- BN (F-43m): r2SCAN+D4 incompressibility 397 GPa; vs experiment: bulk modulus = 400 GPa (cubic)
- V₂GeC MAX phase: OFR2 volume 11.6 Å^3/atom
- α-BIBO (C2): optB88-vdW G (polycrystalline average) 30.9 GPa, isotropic Young's modulus 76.6 GPa, isotropic Poisson's ratio 0.238, second-order elastic constant C11 219 GPa, second-order elastic constant C12 64.7 GPa, second-order elastic constant C13 67.2 GPa
- spinel mercury thioindate, r²SCAN-relaxed geometry: G0W0@r2SCAN, plus r2SCAN's shift by spin-orbit coupling theoretical direct band gap 1.71 eV; vs experiment: smallest direct gap = 1.75 eV (optical reflection)
- strontium cadmium antimonide (SrCd₂Sb₂) (P3̄m1), structure from r2SCAN with the rVV10 vdW correction: evGW0 theoretical direct band gap 0.76 eV
- CsCl-type caesium iodide (Pm3̄m): vdW-DF-cx length of lattice vector a 4.516 Å; vs experiment: a = 4.56 Å (CsCl type)
- Sr₂CuO₂Cl₂ (SCOC) (I4/mmm): PBE enthalpy of formation -2.09 eV atom⁻¹
- wittichenite (BiCu₃S₃): rVV10 length of lattice vector a 6.875 Å, unit-cell parameter b 7.567 Å, unit cell dimension c 10.658 Å; vs experiment: a = 6.706 Å (300 K, powder XRD, on the paper's own axes)
- Ba₂B₆O₉(OH)₄ (P2₁): PBE0 length of lattice vector a 6.871 Å, unit-cell parameter b 8.718 Å, unit cell dimension c 8.513 Å, lattice angle β 100.90 deg
- anti-ReO3 cuprous nitride: HSE06 highest zone-center phonon frequency with LO-TO splitting 674 cm^-1, LO phonon frequency at Γ 674 cm^-1
- tetragonal lanthanum carbide: revTPSS volume 16.9 Å^3/atom; vs experiment: volume = 16.95 Å³/atom (diffraction)
- Heusler Ni2NbGa (Fm-3m): MS2 volume 13.0 Å^3/atom
- beta-HfB₂O₅: RPBE volume 8.9 Å^3/atom
- L10 platinum manganese: PET-OMat (a learned potential that was trained on PBE), at its own relaxed structure and not DFT's volume 15.0 Å^3/atom; vs experiment: volume = 14.66 Å³/atom (diffraction)
- europium magnesium antimonide (EuMg₂Sb₂) (P3̄m1): RPBE length of lattice vector a 4.778 Å, unit cell dimension c 7.800 Å; vs experiment: a = 4.686, c = 7.723 Å (trigonal CaAl2Si2-type, 300 K, powder XRD)
- Sr(NO3)2 (Pa-3): r2SCANh enthalpy of formation -1.15 eV atom⁻¹; vs experiment: formation enthalpy = -978.2 kJ/mol (298 K)